Simulation summary

We ran r2SCAN+rVV10 on Ti<sub>2</sub>NbMoS<sub>8</sub> (Pmm2, #25) and found that its density of states within about 0.4 eV of the Fermi level is 0.376 states/eV per atom.
When Cd<sub>3</sub>Zn<sub>3</sub>S<sub>2</sub>Se<sub>4</sub> (Pm, #6) (under biaxial strain of +0.8% in the (001) plane) is calculated with Stillinger-Weber (force field), the volume is 24 Å³/atom.
We ran revTPSS on Y<sub>2</sub>SeO<sub>6</sub> (I-42m, #121) (at the lattice parameters of Y<sub>2</sub>SO<sub>6</sub>) (remark: doubtful) and found that its hole mass (harmonic mean over directions) is 1.814 m_e.
When Cd7Se3Te4 (R3m) (+2.4% shear strain between [1-100] and [0001]) is calculated with r2SCAN, the energy relative to the unstrained cell is 0.746 meV/atom and the shear stress is 0.306 GPa.
We ran PBEsol on GaAl3BAs5 (R3m) (R3m order with 7% unlike pairs) and found that its energy relative to the R3m order with 14% unlike pairs is 4.699 meV/atom.
When Ba<sub>2</sub>AlO<sub>4</sub> (I4/mmm, #139) is calculated with PBEsol, the elastic constant C33 is 158.5 GPa, the elastic constant C44 is 39.00 GPa, the Poisson's ratio (Hill average) is 0.308, the longitudinal speed of sound in a polycrystal is 5.100 km/s, the transverse speed of sound in a polycrystal is 2.684 km/s and the elastic Debye temperature is 368.4 K.
Experimentally, unstrained SrCu2O2 (I41/amd) has a = 5.469, c = 9.826 Å (powder) and a density of 5.51 g/cm³ (single crystal, direct density measurement). We ran HSE06 on SrCu<sub>2</sub>O<sub>2</sub> (I4<sub>1</sub>/amd, #141) (under biaxial strain of +1% in the (110) plane) and found that its lattice constant a is 5.494 Å, its lattice constant c is 9.933 Å, its density is 5.468 g/cm³, its mean distance to the nearest neighbour is 1.978 Å, its shortest distance from Sr to its first shell of neighbours is 2.484 Å and its longest distance from Sr to its first shell of neighbours is 2.747 Å.
When Zn3SeTe2 (I-4m2) is calculated with PBEsol, the volume is 26 Å³/atom.
When ordered W<sub>0.75</sub>Mo<sub>0.25</sub>N (Pmm2, #25) is calculated with r2SCAN, the density is 14.26 g/cm³ and the mean distance to the nearest neighbour is 2.168 Å.
When LiCd<sub>2</sub>GaSe<sub>4</sub> (I-4, #82) is calculated with HSE06, the calculated band gap is 2.2 eV.
We ran LAK on Cd2Sc3AlO8 (R-3m) (on the lattice of Zn2Sc3AlO8) and found that its calculated smallest direct gap is 3.744 eV.
When Hf<sub>3</sub>NbC<sub>2</sub>Si<sub>2</sub> (P3m1, #156) is calculated with PBEsol (remark: doubtful: two programs disagree under PBEsol), the extinction coefficient at 589 nm is 2.470.
When MgMn<sub>2</sub>B<sub>2</sub> (I4/mmm, #139) is calculated with HSE06 (remark: doubtful: it relaxed to a cell whose proportions differ from the given one's by over 8%), the elastic constant C13 is 15.89 GPa, the elastic constant C33 is 182.3 GPa, the elastic constant C44 is 56.70 GPa, the largest spin moment on one atom is 3.845 μB and the Poisson's ratio (Hill average) is 0.205.
When GdCdAsO (P4/nmm, #129) is calculated with PBEsol, the volume is 19 Å³/atom.
We ran r2SCAN on CaCoAgSi<sub>2</sub> (I-4m2, #119) and found that its net magnetic moment is 0.3 μB/atom.
In the lab, unstrained Ag2PdO2 (Immm) shows a volume of 13.56 Å³/atom (diffraction). We ran r2SCAN+rVV10 on Ag<sub>2</sub>PdO<sub>2</sub> (Immm, #71) (under biaxial strain of -2% in the (010) plane) and found that its volume is 13 Å³/atom.